DFT results

According to r²SCAN, a (110)-oriented film of Zr4NbPd3 (about 7 Å thick) has a work function φ of 4.0 eV.
According to GGA-PBEsol, MgAg8Sn2 (C2/m) has a cell volume per atom of 18 Å^3/atom.
At the LDA+U level, Ti2GeO6(001) surface (P42/mnm) (13.2 Å film) shows a calculated direct gap E_g,dir of 1.549 eV.
According to PBEsol+D3(BJ), LaCu2GaSn(100) surface (P4/nmm) (10.9 Å film) has a density of states within about 0.2 eV of the Fermi energy of 0.647 states/eV per atom.
According to HSE, a neutral Ga-on-Si antisite defect (4-fold site) in La2Ni4GaSi3 (P-4m2) (30-atom cell, from the pure elements) (remark: doubtful: it includes the strain energy of another functional's geometry) has a defect formation energy of 0.4 eV.
At the r2SCAN+rVV10 level, a free-standing 2D crystal of h-boron nitride (3 layers) shows an E_vac − E_VBM of 6.1 eV.
According to HSE, the (111) surface of Zr3Sn (Pm-3m) (15.3 Å film) has a density of states within about 0.2 eV of the Fermi energy of 0.798 states/eV per atom.
At the HSE level, a neutral S-site vacancy (site 6 of 6) in Ag9BS6 (P1) (32-atom cell) shows a calculated largest gap near E_F of 1.511 eV and a calculated E_gap (HOMO-LUMO) of 1.511 eV.
According to r²SCAN, CdMgZn3O5 (P1) has an energy at which optical absorption first reaches 10 per micrometre of 2.966 eV, a reflectivity R(λ = 589 nm) of 12.34 %, a real refractive index (589 nm) of 2.023, a k at 589 nm of 0.303, a real refractive index (193 nm) of 1.950 and a k at 193 nm of 0.470.
At the optB88-vdW level, a (11-20)-oriented film of HfTiNi2 (about 8 Å thick (on the ordered crystal's own axes), with Pt for the outermost Ni) shows a work function φ of 4.3 eV.
According to HSEsol, a neutral Al vacancy (13-fold site) in CoAl4 (I4/mmm) (25-atom cell) has a density of states within about 0.4 eV of the Fermi energy of 0.300 states/eV per atom.
At the HISS level, Cd4SSe2Te(100) surface (I-42m) (15.3 Å film) (remark: doubtful: the cell's symmetry or starting geometry may have kept it from a lower structure) shows an E_vac − E_VBM of 5.2 eV.
According to MS0, V2SiO5 (I41/amd) has a maximum site-projected spin moment of 1.880 Bohr magnetons.
At the PBEsol+DMFT level, a Ge dopant on a Ga site in MnRuCoGa (F-43m) (1 in 8) shows a largest long-lived d-shell local moment in the paramagnetic state of 3.465 Bohr magnetons and a highest instantaneous on-site magnetic moment of the d electrons of 3.651 Bohr magnetons.
According to GGA-PBEsol, Fe substituting for Mn in MnCo3Se4 (P-43m) (1 in 4) has a unit cell dimension a of 5.197 Å, a mean distance between the dopant and its 10 nearest neighbours of 2.470 Å and a relative change in volume per atom of 0.256 %.
According to PET-OMAD-S (machine-learned potential), K2TeSe3(001) surface (P21/c) (6.3 Å film) has a surface energy γ of 0.1 J m-2.
According to GGA-PBEsol, copper chromate (Cmcm) has a unit cell dimension a of 5.462 Å, a b-axis length of 8.095 Å, a lattice constant c of 6.241 Å, a crystallographic density D_x of 4.321 g/cc, a mean distance to the closest neighbouring atom of 1.704 Å and a Cu–neighbour distance averaged over the 6 closest atoms of 2.024 Å. Experiment gives CuCrO4 (Cmcm) a = 5.439, b = 8.972, c = 5.89 Å (CrVO4 structure type, orthorhombic, 300 K, Cmcm setting, x-ray powder diffraction, on the paper's own axes).
At the r²SCAN level, a Cl dopant on an O site in magnetite (ferroferric oxide) (1 in 16) shows a density of states within about 0.4 eV of the Fermi energy of 0.445 states/eV per atom, a DOS spin polarization near E_F of -99.88 %, a M_tot per cell of 55 Bohr magnetons and a maximum site-projected spin moment of 3.983 Bohr magnetons.
According to GGA-PBEsol, an As dopant on a P site in HfFeP (Pnma) (1 in 8) has a density of states within about 0.4 eV of the Fermi energy of 0.675 states/eV per atom.
At the RS-DDH level, a Hg dopant on a Cd site (site 1 of 3) in MgCd3Zn2O6 (Cm) (1 in 6) shows a calculated largest gap near E_F of 2.003 eV and a calculated E_gap (HOMO-LUMO) of 2.003 eV.
According to r²SCAN, a neutral Al-site vacancy (next to 7 Al, 3 Rh and 1 Ti) in TiRh2Al8 (Immm) (33-atom cell, from the pure elements) has a defect formation energy of 2.3 eV.
At the r²SCAN level, a (101)-oriented film of BaCaAsF (about 8 Å thick (on the ordered crystal's own axes), with Pb for the outermost Ca) shows a conduction band minimum below the vacuum level of 2.6 eV.
At the vdW-DF2 level, the (100) surface of MoRu2Ni (Imm2) (8.1 Å film) (remark: doubtful: it includes the strain energy of another functional's geometry) shows a surface energy γ of 2.0 J m-2.
At the vdW-DF3-opt2 level, a neutral Mg-on-Bi antisite in Mg2Pd4AuBi (R-3m) (32-atom cell, from the pure elements) (remark: doubtful: it includes the strain energy of another functional's geometry) shows a defect formation energy of -1.0 eV.
According to GGA-PBEsol, Ge substituting for As in ErPdAsP (P4/nmm) (25% Ge) has a density of states within about 0.4 eV of the Fermi energy of 1.494 states/eV per atom, a DOS spin polarization near E_F of -57.88 %, a M_tot per cell of 9.914 Bohr magnetons and a maximum site-projected spin moment of 2.579 Bohr magnetons.
According to BEEF-vdW, TiTaMoIr(110) surface (F-43m) (4.4 Å film) (remark: doubtful: it includes the strain energy of another functional's geometry) has a surface energy γ of 2.6 J m-2.
According to r²SCAN, a (100) film of PdAgF4 (about 11 Å thick ({110} on the underlying tetragonal axes)) has a density of states within about 0.2 eV of the Fermi energy of 0.263 states/eV per atom.
According to r²SCAN, a Sn dopant on a Cr site in potassium chromium disulfide (R3m) (1 in 7) has a M_tot per cell of 17 Bohr magnetons and a maximum site-projected spin moment of 2.925 Bohr magnetons.
According to r²SCAN, Nb2VPd9 (P4/mmm) (remark: doubtful: the average over energy may be far from the value at the Fermi level itself, and can even change the other way) has a density of states within about 0.4 eV of the Fermi energy of 0.647 states/eV per atom and a DOS spin polarization near E_F of 32.96 %.
According to r2SCAN+SOC, Sc3RhIn3Sn2(10-10) surface (P-62m) (6.3 Å film) (remark: doubtful: it includes the strain energy of another functional's geometry) has a surface energy γ of 0.9 J m-2.
According to r²SCAN, Cd2ZnHgSe2Te2 (Cm) (remark: doubtful: it includes the strain energy of another functional's geometry) has an E_form of -0.5 eV/atom.
At the HSE level, HfZr2Co (Cmc21) shows an E_form of 0.0 eV/atom.